[PBE+U] Fe2Na4Rb2O5 [P42/mnm]: cell length a = 6.589 Å, c-axis length = 10.48 Å
[DFT-r2SCAN] Na5In3O4 [P2]: ΔHf = -1.14 eV per atom
[DFT-PBEsol] PtPd5Ge3 [Amm2], -1.5% biaxial strain parallel to (001): average volume per atom = 14.7 Å3/atom
[DFT-PBE] VCo2NiSi2 [Pmn21], at 6 GPa: average volume per atom = 11.4 Å3/atom
[DFT-PBE] CaBe2Ge2-type Pt2SrAs2, under uniaxial strain of +1.5% in the [100] direction: strain energy per atom = 0.847 meV per atom, stress along the uniaxial loading direction (positive for tension) = 1.010 GPa
[DFT-PBEsol] Mn3W3B4 [Amm2], under uniaxial strain of +3% in the [001] direction: maximum first-shell W–neighbour separation r_max = 2.335 Å, mean ε_trans = -0.732 %
[MACE-MPA-0 (machine-learned potential)] RuTiSr2O6 [I4/m], +1% biaxial strain parallel to (001): strain energy per atom = 1.798 meV per atom, direction-averaged in-plane stress σip (positive for tension) = 2.290 GPa
[MACE-MPA-0 (machine-learned potential)] SnNi2Ru [Fm-3m]: lowest zone-centre optic mode frequency (negative when imaginary) = 116.2 cm-1
[PBE+U] Mn6Li3O13 [C2/m]: computed Eg sampled on the k-grid (possibly larger than the full-zone gap, set to 0 when less than 0.1 eV) = 0.00 eV
[DFT-PBE] YSi2NbO8 [I-4], -0.75% biaxial strain parallel to (100): reciprocal of the direction-averaged inverse hole effective mass = 1.429 m_0
[DFT-PBEsol] CsGaOSe [Pmm2], at 1.5 GPa: cell length a = 3.376 Å, lattice constant b = 3.959 Å, c-axis length = 7.224 Å, density ρ = 5.119 g cm⁻³, average nearest-neighbor distance = 2.269 Å, minimum distance from Se to its nearest neighbors = 2.405 Å
[rev-vdW-DF2] TiHfPb2O6 [I4mm], at p = 7.5 GPa: average volume per atom = 12.8 Å3/atom
[PET-OMat-S (machine-learned potential)] TaHf2S4Se2 [P-3m1] (remark: doubtful: it includes the strain energy of another functional's geometry): ΔHf = -1.26 eV per atom
[rev-vdW-DF2] CuWSe4 [P2/m]: DOS within ~0.2 eV of EF = 0.476 states/eV per atom
[DFT-r2SCAN] PbSnSi2O8 [Imm2]: ΔHf = -2.00 eV per atom
[DFT-r2SCAN] sodium yttrium oxide (NaYO2) [R-3m]: computed energy band gap = 4.99 eV
[DFT-r2SCAN] TiZrBa2O6 [P4/mmm]: average volume per atom = 13.8 Å3/atom
[DFT-PBEsol] W4Ta [C2/m], -2.4% biaxial strain parallel to (001): DOS within ~0.2 eV of EF = 0.390 states/eV per atom, strain energy per atom = 31.24 meV per atom, direction-averaged in-plane stress σip (positive for tension) = -12.90 GPa
[DFT-PBEsol] Cu2ZnSnS4 [I-4], +1% uniaxial strain along [001] (remark: doubtful: the gap is so narrow that the bands may be crossed or inverted): computed energy band gap = 0.14 eV
[MS2] TaHf4C5 [I4/mmm] (remark: doubtful: it includes the strain energy of another functional's geometry): ΔHf = -0.93 eV per atom
[DFT-PBEsol] RbPbI2Br [P4/mmm]: average volume per atom = 45.9 Å3/atom
[Stillinger-Weber (force field)] Cd3HgS2Se2 [P3m1], +1% biaxial strain parallel to (0001): strain energy per atom = 1.954 meV per atom, direction-averaged in-plane stress σip (positive for tension) = 1.172 GPa
[PBE+D3] wurtzite CuCl [P63mc] (remark: without LO-TO splitting): top zone-centre optical mode = 267 cm-1 [expt.: CuCl (F-43m): highest zone-centre phonon 173 cm⁻¹ (single crystal, 80 K, Raman)]
[GW (G₀W₀@PBE)] galena (PbS) [Fm-3m], +1.5% uniaxial strain along [001], other dimensions held: computed energy band gap = 0.68 eV [expt.: unstrained PbS (Fm-3m): band gap 0.4 eV (bulk)]
[PBE+D3(BJ)] ReSTe [R3m]: ΔHf = -0.12 eV per atom
[DFT-PBEsol] BaB2S4 [Cc], +2.4% biaxial strain in the (100) plane: average volume per atom = 21.2 Å3/atom [expt.: unstrained BaB2S4 (Cc): volume 20.99 Å³/atom (diffraction)]
[PBE+D3(BJ)] ordered SnS1.5Se0.5 [Cm], Cm-ordered: energy per atom referenced to the P2/m atomic arrangement = 0.093 meV per atom
[rev-vdW-DF2] ReMo2WS8 [Pmm2], under uniaxial strain of -1.2% in the [010] direction: maximum first-shell W–neighbour separation r_max = 2.412 Å, mean ε_trans = 0.079 %
[SevenNet-l3i5 (machine-learned potential)] In2O [Pn-3m]: average volume per atom = 20.4 Å3/atom
[HSE06+D3(BJ)] SiO2 [P6422], -2.4% biaxial strain in the (0001) plane, other dimensions held: computed energy band gap = 7.64 eV [expt.: unstrained SiO2 (amorphous, fused silica): band gap 9.0 eV (298 K)]
[DFT-r2SCAN] Ti2CaS4 [Imma]: net magnetic moment μ = 0.29 μB/atom
[DFT-PBEsol] ordered Al0.5In0.5P [P3m1], constrained to the AlInAs2 lattice: computed energy band gap = 0.00 eV [expt.: Al0.5In0.5P (alloy, F-43m): smallest direct gap 2.69 eV (film, 5 K)]